First-principles data

Task: estimate the r²SCAN+D3(BJ) result for triclinic barium rhodium fluoride BaRh2F12 (P-1).
Answer: unit-cell parameter a 4.872 angstrom, length of lattice vector b 4.934 angstrom, cell length c 8.817 angstrom, crystallographic density Dx 4.620 g/cm³, average nearest-neighbor distance ⟨dNN⟩ 1.921 angstrom and mean layer spacing 8.607 angstrom

Q: What does MACE-MPA-0 (machine-learned potential) give for a (101)-oriented surface of tetragonal barium palladium germanide BaPd4Ge4 (I4/m) (slab thickness = 8.3 Å)?
A: The surface formation energy is 0.7 J/m².

In experiments on PuSe (Fm-3m), the volume is 24.05 Å³/atom (diffraction).
Task: estimate the DFT (PBEsol) result for cubic plutonium selenide PuSe (Fm-3m).
Answer: V/N 24 A^3/atom

Q: What does HISS give for the neutral Sn self-interstitial (Sn_i) in orthorhombic La-Ir-Sn compound La5Ir2Sn (Fmmm) (32-atom supercell)?
A: The mean density of states in a window of roughly ±0.4 eV centred on EF is 0.636 states/eV per atom.

Task: estimate the DFT (r2SCAN) result for a (10-10)-oriented surface of hexagonal Sr-Ca-Ag compound Sr2CaAg6 (P6/mmm) (slab thickness = 21.2 Å).
Answer: mean density of states in a window of roughly ±0.2 eV centred on EF 0.337 states/eV per atom

Q: What does PET-MAD-S 1.6 (machine-learned potential) give for Pb6S2Te3Se (C2)?
A: The E_form is -0.6 eV per atom.

Q: What does DFT (PBEsol) give for a Cd atom occupying a Ga lattice site (Cd_Ga) (site 1 of 3) in rhombohedral ordered Ga0.75Al0.25P0.5Sb0.5 (R3m) (1 out of 12)?
A: The ΔE_sub is 0.3 eV.

Q: What does hybrid DFT (HSE06) give for Pb2SeTe (Pmmn)?
A: The E_form is -0.5 eV per atom.

Q: What does r²SCAN+rVV10 give for tetragonal Co-Cu-Al compound CoCu2Al2 (I4mm)?
A: The mean density of states in a window of roughly ±0.2 eV centred on EF is 0.404 states/eV per atom, the spin polarisation in the vicinity of the Fermi level is -21.31 % and the maximum local spin moment is 0.958 μ_B.

Task: estimate the DFT (LDA) result for trigonal magnesium manganese oxide MgMn2O8 (P-3m1) (remark: doubtful: it includes the strain energy of another functional's geometry).
Answer: E_form -1.7 eV per atom

Task: estimate the vdW-DF3-opt1 result for monoclinic calcium bismuth fluoride Ca2BiF (P21/c) (remark: doubtful: it includes the strain energy of another functional's geometry).
Answer: E_form -2.1 eV per atom

Q: What does HISS give for a P atom occupying a S lattice site (P_S) in monoclinic Sc4NS (C2/m) (1 out of 6)?
A: The mean density of states in a window of roughly ±0.4 eV centred on EF is 0.426 states/eV per atom.

Q: What does DFT (PBEsol) give for AgCu3 (P4/mmm)?
A: The mean density of states in a window of roughly ±0.4 eV centred on EF is 0.294 states/eV per atom.

Q: What does DFT (r2SCAN) give for a thin (110)-oriented layer of lanthanum antimonide LaSb (around 15 Å in thickness) (remark: doubtful)?
A: The electron work function is 3.4 eV.

Q: What does r²SCAN+rVV10 give for a neutral missing Au atom (V_Au) (site 7 of 7) in orthorhombic manganese gold germanide MnAu14Ge (Amm2) (32-atom simulation cell, with respect to the elemental phases) (remark: doubtful: it includes the strain energy of another functional's geometry)?
A: The defect formation energy is 0.6 eV.

Task: estimate the HSEsol result for a (100)-oriented surface of orthorhombic GeO2 (Pna21) (slab thickness = 5.2 Å) (remark: doubtful: it includes the strain energy of another functional's geometry).
Answer: surface formation energy 0.6 J/m²

Q: What does HSE06+D3(BJ) give for a sheet of NbMoS4 (Pmmn) (1 layer)?
A: The theoretical Eg is 0.0 eV.

Task: estimate the r²SCAN+rVV10 result for a (110)-oriented surface of monoclinic cesium molybdenum oxide CsMoO3 (P21/m) (slab thickness = 8.0 Å).
Answer: electron affinity (EA) 2.2 eV

Task: estimate the hybrid DFT (HSE06) result for Co2NiCu3 (P3m1).
Answer: mean density of states in a window of roughly ±0.2 eV centred on EF 0.317 states/eV per atom, spin polarisation in the vicinity of the Fermi level -29.43 % and maximum local spin moment 2.104 μ_B

Task: estimate the r²SCAN+D3(BJ) result for a sheet of MoReSe4 (Pmmn) (4 layers).
Answer: average nearest-neighbor distance ⟨dNN⟩ 2.501 angstrom, out-of-plane distance between the outermost atoms 23.08 angstrom and mean layer spacing 6.527 angstrom

Q: What does HSEsol give for a (001)-oriented surface of orthorhombic yttrium ruthenium oxide YRuO3 (Pnma) (slab thickness = 7.7 Å)?
A: The maximum local spin moment is 1.815 μ_B.

Q: What does DFT (PBEsol) give for monoclinic Ga3AlN3As (Pm)?
A: The Debye temperature ΘD from the average sound velocity is 496.6 K.

Q: What does DFT (LDA) give for a (100)-oriented surface of tetragonal Mn-Ni compound MnNi3 (I4/mmm) (slab thickness = 7.0 Å) (remark: not the ground state)?
A: The total magnetic moment per atom is 1.1 Bohr magnetons per atom.

Q: What does DFT (PBEsol) give for a thin (001)-oriented layer of yttrium scandium telluride YSc2Te4 (film thickness ~13 Å, plane indexed on the ordered lattice)?
A: The unit-cell parameter a is 4.120 angstrom, the length of lattice vector b is 15.67 angstrom, the average nearest-neighbor distance ⟨dNN⟩ is 2.805 angstrom and the out-of-plane distance between the outermost atoms is 12.27 angstrom.

Q: What does MACE-MPA-0 (machine-learned potential) give for a neutral missing Pd atom (V_Pd) (site 3 of 3) in tetragonal Ba-La-Pd-Sn compound Ba2LaPd4Sn3 (P-4m2) (30-atom simulation cell, with respect to the elemental phases)?
A: The defect formation energy is 1.6 eV.

Task: estimate the DFT (r2SCAN) result for a Pt atom occupying a Nb lattice site (Pt_Nb) in lithium niobite (LiNbO2) (1 out of 8).
Answer: total magnetic moment per cell 1 μ_B and maximum local spin moment 0.108 μ_B

Task: estimate the BLYP result for a neutral missing vanadium atom (Va_V) in tetragonal Ti3VC2N2 (P4/mmm) (32-atom supercell).
Answer: mean density of states in a window of roughly ±0.4 eV centred on EF 0.405 states/eV per atom

Q: What does r²SCAN+D3(BJ)-ATM+SOC give for bcc Ta?
A: The mean density of states in a window of roughly ±0.4 eV centred on EF is 1.310 states/eV per atom.

Task: estimate the r²SCAN+SOC result for Ca substituting for Li in LiRuO3 (R-3c) (1 in 8) (remark: doubtful: a missing or small moment may come from starting with too little spin, or none).
Answer: mean density of states in a window of roughly ±0.4 eV centred on EF 0.612 states/eV per atom

Task: estimate the DFT (r2SCAN) result for a neutral Hf vacancy (site 1 of 2) in Hf2TiGeO8 (Pmmm) (36-atom cell) (remark: doubtful).
Answer: total magnetic moment per cell 4 μ_B and maximum local spin moment 0.616 μ_B

Task: estimate the hybrid DFT (HSE06) result for a Co atom occupying an As lattice site (Co_As) in tetragonal ordered RhNiAs0.5P0.5 (P4mm) (1 out of 4).
Answer: mean density of states in a window of roughly ±0.4 eV centred on EF 0.229 states/eV per atom, spin polarisation in the vicinity of the Fermi level -20.85 %, total magnetic moment per cell 4.31 μ_B and maximum local spin moment 2.616 μ_B

Q: What does DFT (PBEsol) give for the (11-20) surface of wurtzite CdO (P63mc) (14.5 Å film)?
A: The electron affinity (EA) is 5.6 eV.